{"formula": "trigonal CaPPb2Sb", "sg": "P3m1", "case": "using the CaCd2PSb cell parameters", "xc": "GGA-PBEsol", "mean nearest-neighbour distance [Å]": 2.862, "average Pb-site bond length (first coordination sphere) [Å]": 2.912}
{"formula": "BiNbAs2Cl2", "sg": "P-6m2", "xc": "PBE+D3(BJ)", "volume [Å³ per atom]": 21.6}
{"formula": "CdI4Sn", "case": "ultrathin sheet, using the PbSnI4 cell parameters", "xc": "GGA-PBE", "ionization energy [eV]": 6.06}
{"formula": "MgS", "sg": "P63mc", "xc": "HSE06@PBE", "calculated E_gap [eV]": 4.36}
{"formula": "monoclinic AlAs3GaIn", "sg": "Cm", "xc": "r²SCAN", "incompressibility [GPa]": 68}
{"formula": "monoclinic Co2NiPtSi4", "sg": "Pm", "xc": "GGA-PBE", "volume [Å³ per atom]": 12.8}
{"formula": "orthorhombic perovskite barium metaplumbate", "xc": "r²SCAN", "a-axis length [Å]": 6.053, "cell length b [Å]": 8.546, "c-axis length [Å]": 6.128, "theoretical density [g/cm^3]": 8.225, "mean nearest-neighbour distance [Å]": 2.278, "shortest Pb–X distance (X in the first shell) [Å]": 2.175, "lab value": "a = 6.007, b = 8.476, c = 6.063 Å (diffraction, on the paper's own axes); BaPbO3 (perovskite, Pm-3m): density 8.3 g/cm³"}
{"formula": "hexagonal MnSe (manganese selenide)", "sg": "P6_3/mmc", "case": "+0.5% uniaxial strain parallel to [0001]", "xc": "GGA-PBEsol", "volume [Å³ per atom]": 17.8, "lab value": "unstrained MnSe (P63mc): volume 24.70 Å³/atom (diffraction)"}
{"formula": "orthorhombic BiCoLa2Ni", "sg": "Pbam", "xc": "GGA-PBE", "a-axis length [Å]": 7.550, "cell length b [Å]": 15.12, "c-axis length [Å]": 4.174}
{"formula": "elpasolite AlF6NaRb2", "xc": "PBEsol+D3", "formation energy from the elements [eV/atom]": -3.37}
{"formula": "ordered W0.5Mo0.5Te2", "case": "ultrathin sheet, biaxially strained in plane by +1%", "xc": "GGA-PBE", "strain energy per atom [meV/atom]": 2.688, "mean in-plane 2D stress (positive = tensile) [N/m]": 1.142}
{"formula": "orthorhombic B4HfMg", "sg": "Pmmm", "xc": "GGA-PBE", "calculated E_gap [eV]": 0.00}
{"formula": "Ta3Co8Al", "sg": "R3m", "case": "at 15 GPa", "xc": "EAM (force field)", "volume [Å³ per atom]": 12.2}
{"formula": "monoclinic ordered Zr0.125Ti0.875N", "sg": "C2/m", "case": "+1% biaxial strain parallel to (001)", "xc": "PW91", "electronic DOS in a window of about ±0.4 eV centered on the Fermi energy [states/eV per atom]": 0.409}
{"formula": "monoclinic SSe2Sn4Te", "sg": "Cm", "xc": "GGA-PBEsol", "formation energy from the elements [eV/atom]": -0.40}
{"formula": "rhombohedral Au2In3Pd", "sg": "R3m", "case": "at 4 gigapascals", "xc": "r²SCAN", "volume [Å³ per atom]": 21.3}
{"formula": "rhombohedral CaLa2O6Ti", "sg": "R-3", "xc": "r²SCAN", "volume [Å³ per atom]": 13.7}
{"formula": "trigonal ordered Si0.5Sn0.5", "sg": "P-3m1", "xc": "GGA-PBE", "electronic DOS in a window of about ±0.2 eV centered on the Fermi energy [states/eV per atom]": 0.305, "mean Fermi velocity ⟨vF⟩ [10⁵ m/s]": 4.272}
{"formula": "orthorhombic CoNiRuSi6", "sg": "Imm2", "xc": "GGA-PBE", "electronic DOS in a window of about ±0.2 eV centered on the Fermi energy [states/eV per atom]": 0.333}
{"formula": "cubic Ag4OS", "sg": "P-43m", "xc": "GGA-PBE", "volume [Å³ per atom]": 22.3}
{"formula": "B2 nickel monoaluminide", "sg": "Pm-3m", "xc": "AM05", "volume [Å³ per atom]": 11.7, "lab value": "volume 11.96 Å³/atom (diffraction)"}
{"formula": "Ga2NAs", "sg": "P-4m2", "case": "+1.12% shear strain between [100] and [001]", "xc": "GGA-PBEsol", "strain energy per atom [meV/atom]": 0.440, "shearing stress (τ) [GPa]": 0.773}
{"formula": "orthorhombic MoO5W", "sg": "Amm2", "xc": "GGA-PBEsol", "volume [Å³ per atom]": 13.1}
{"formula": "cubic barium zirconate", "case": "+1% biaxial strain parallel to (110)", "xc": "GGA-PBE", "strain energy per atom [meV/atom]": 2.745, "direction-averaged in-plane stress σip (positive for tension) [GPa]": 2.837}
{"formula": "rhombohedral TlBiTe2 (thallium bismuth telluride)", "sg": "R-3m", "xc": "PET-OMat-S (machine-learned potential)", "C44 [GPa]": 18.55, "νH": 0.283, "longitudinal acoustic velocity (polycrystalline average) [km/s]": 2.450, "polycrystalline shear wave velocity [km/s]": 1.348, "θD from elastic constants [K]": 134.7}
{"formula": "awaruite (FeNi3)", "xc": "LDA", "remark": "doubtful: it includes the strain energy of another functional's geometry", "formation energy from the elements [eV/atom]": -0.01}
{"formula": "rhombohedral AuC2N2Na", "sg": "R-3", "case": "(0001) biaxial strain, ε∥ = +1%, ε⊥ = 0", "xc": "r²SCAN", "strain energy per atom [meV/atom]": 0.243, "direction-averaged in-plane stress σip (positive for tension) [GPa]": 0.424}
{"formula": "trigonal Al2NP", "sg": "P3m1", "xc": "LDA", "volume [Å³ per atom]": 14.7}
{"formula": "trigonal Al3AsP2", "sg": "P3m1", "case": "-3.6% biaxial strain parallel to (0001)", "xc": "GFN1-xTB (tight binding)", "strain energy per atom [meV/atom]": 28.26, "direction-averaged in-plane stress σip (positive for tension) [GPa]": -6.217}
{"formula": "orthorhombic Ge3O8Zr", "sg": "Pmmm", "xc": "GGA-PBE", "formation energy from the elements [eV/atom]": -1.98}
{"formula": "Ta2NbMoCo8", "sg": "P3m1", "case": "+2.4% biaxial strain in the (0001) plane, other dimensions held", "xc": "GGA-PBE", "electronic DOS in a window of about ±0.4 eV centered on the Fermi energy [states/eV per atom]": 1.538, "DOS spin polarization near EF [%]": -13.97, "largest on-site spin moment [Bohr magnetons]": 1.284, "direction-averaged in-plane stress σip (positive for tension) [GPa]": 10.86}
{"formula": "YNbO4", "sg": "P21/c", "xc": "GGA-PBE", "mh* (harmonic average over directions) [mₑ]": 4.828}